Simulation summary

Q: What does PET-OMat-S (machine-learned potential) give for orthorhombic V$_3$Cu (space group No. 65)?
A: The VRH shear modulus G is 49.68 GPa, the E$_{VRH}$ is 135.2 GPa, the VRH Poisson's ratio is 0.361, the longitudinal wave speed c$_L$ in a polycrystal is 5.761 km s⁻¹, the transverse acoustic velocity v$_T$ in polycrystalline form is 2.685 km s⁻¹ and the Debye characteristic temperature from elastic data is 382.5 K.

Q: What does r²SCAN+D3(BJ)-ATM give for cubic Ag1 F6 Fr2 Ga1 (space group Fm-3m, cubic) (+0.75% biaxial strain in the (111) plane)?
A: The strain energy per atom is 0.464 meV atom⁻¹ and the average of the two in-plane principal stresses (tension taken as positive) is 0.564 GPa.

Q: What does PBEsol give for cubic NbCoPb (space group No. 216)?
A: The VRH shear modulus G is 67.44 GPa, the E$_{VRH}$ is 177.5 GPa, the C$_{11}$ is 291.1 GPa, the C$_{12}$ is 96.19 GPa and the C$_{44}$ is 52.50 GPa.

Task: estimate the PET-OMAD-S+D3(BJ) (machine-learned potential) result for Mg6ZrTe8 (space group Fm-3m) (remark: without LO-TO splitting).
Answer: highest-frequency Γ mode without LO–TO splitting 282 cm⁻¹

Task: estimate the HSE06 result for tetragonal AgPdCuSn (space group No. 119).
Answer: calculated E$_{gap}$ 0.00 eV

Task: estimate the Stillinger-Weber (force field) result for Zn2HgS3 (space group I212121).
Answer: mean atomic volume 20.3 Å³/atom

Q: What does AM05 give for ZnZrF6 (space group R-3) (+1.6% uniaxial strain along [0001], other dimensions held)?
A: The calculated E$_{gap}$ is 6.33 eV.

Task: estimate the HSE06+D3(BJ) result for monoclinic In$_2$Ga$_2$STe$_2$Se (space group No. 6) (remark: doubtful).
Answer: effective mass of electrons 0.30 m_0

Task: estimate the PBEsol result for LaAgMg4In (space group P4/mmm) (remark: doubtful: the cell and its end members may not have kept one structure).
Answer: mixing energy relative to LaAgIn$_5$ and LaAgMg$_5$ in the P4/mmm structure -103.4 meV atom⁻¹

Q: What does SCAN+rVV10 give for MgCd2O3 (space group Cc)?
A: The calculated E$_{gap}$ is 0.94 eV.

Task: estimate the PBEsol result for rhombohedral Na$_2$Li$_2$SrP$_2$ (space group No. 166) (remark: doubtful).
Answer: ε$_s$ 15.6

Q: What does r²SCAN give for orthorhombic ZnSiPBi (space group No. 24)?
A: The E$_f$ is 0.01 eV atom⁻¹.

Task: estimate the r²SCAN+D4 result for rhombohedral NaH$_3$N$_3$C$_3$O$_3$Cl (space group No. 160) ((0001)-plane biaxial strain: -0.75%).
Answer: lowest optical phonon frequency at Γ (imaginary shown as negative) 40.01 cm⁻¹, ε$_∞$ (isotropic average) 2.330, direction-averaged n(0) 1.527 and birefringence n$_∥$ − n$_⊥$ relative to the optic axis -0.234

Q: What does LDA give for Ga5P2As2Sb (space group R3m)?
A: The mean atomic volume is 22.3 Å³/atom.

Q: What does TPSS give for hexagonal TiCuAl (space group No. 194)?
A: The N(E) within ~0.2 eV of E$_F$ is 0.951 states/eV per atom.

Task: estimate the PBEsol result for monoclinic PNO (space group No. 9) ((001)-plane biaxial strain: -1.5%).
Answer: lowest optical phonon frequency at Γ (imaginary shown as negative) 216.7 cm⁻¹, orientation-averaged phonon thermal conductivity at 300 K 47.30 W/(m K) and orientation-averaged phonon thermal conductivity at 300 K for isotopically pure material 47.35 W/(m K)

Q: What does HSE06 give for Zr3HfCN3 (space group Amm2) (on the lattice of Zr3NbCN3)?
A: The calculated E$_{gap}$ is 0.00 eV.

Task: estimate the HSEsol result for monoclinic CuInPd (space group No. 11).
Answer: calculated E$_{gap}$ 0.00 eV

Q: What does PBEsol+U give for triclinic CoSnCl$_5$F (space group No. 1) (at a pressure of 1 GPa)?
A: The calculated E$_{gap}$ is 2.05 eV.

Q: What does HSE06 give for monoclinic Hf$_2$ZrVN$_2$ (space group No. 6) (in the Hf$_2$TiVN$_2$ lattice)?
A: The N(E) within ~0.2 eV of E$_F$ is 0.289 states/eV per atom.

Task: estimate the PBEsol result for tetragonal RbMg$_4$P$_2$As (space group No. 123) (uniaxial [100] strain of +1.2%).
Answer: calculated E$_{gap}$ 1.03 eV

Q: What does WC give for monoclinic In$_2$AlGaS$_4$ (space group No. 5)?
A: The effective mass of electrons is 0.24 m_0.

Q: What does r²SCAN+D3(BJ) give for monoclinic CaGaH$_5$ (space group No. 4)?
A: The calculated E$_{gap}$ is 2.85 eV.

Q: What does DD-PBE0 give for trigonal InGa$_2$P$_3$ (space group No. 156) ((0001)-plane biaxial strain: +0.8%)?
A: The calculated E$_{gap}$ is 1.44 eV.

Task: estimate the HSE12s result for rhombohedral potassium niobate (space group No. 160) (+2% biaxial strain parallel to (11$\bar{2}$0), zero out-of-plane strain).
Answer: calculated minimum direct band gap 5.099 eV

Q: What does r²SCAN give for tetragonal YbNi$_2$Si$_2$ (space group No. 139)?
A: The E$_f$ is -0.77 eV atom⁻¹.

Task: estimate the HSE06 result for La2CuAsS5 (space group Ima2).
Answer: ρ$_{calc}$ 5.037 g/cc, average nearest-neighbor distance 2.401 Å, lattice parameter a 13.08 Å, b lattice parameter 7.534 Å, c-axis length 7.716 Å and ⟨d$_{NN}$⟩ (As site, 4-fold coordination) 2.477 Å

Task: estimate the PET-OMat-S (machine-learned potential) result for orthorhombic Nb$_2$Mo$_4$IrPt (space group No. 47).
Answer: B$_0$ 238 GPa

Q: What does LDA give for tetragonal ordered Cd$_{0.5}$Hg$_{0.5}$Se (space group No. 122)?
A: The mean atomic volume is 27.5 Å³/atom.

Task: estimate the MACE-MPA-0 (machine-learned potential) result for monoclinic IrPtAl$_4$ (space group No. 12).
Answer: B$_0$ 178 GPa

Task: estimate the PBEsol result for Ag2MnInO4 (space group C2/m).
Answer: ⟨d$_{NN}$⟩ (Mn site, 6-fold coordination) 2.040 Å

Q: What does MACE-MPA-0 (machine-learned potential) give for tetragonal GeS$_2$ (germanium disulfide) (space group No. 122) (uniaxial [110] strain of -2.4%)?
A: The mean atomic volume is 25.1 Å³/atom.
Experimentally, unstrained GeS2 (I-42d) has a volume of 22.88 Å³/atom (diffraction).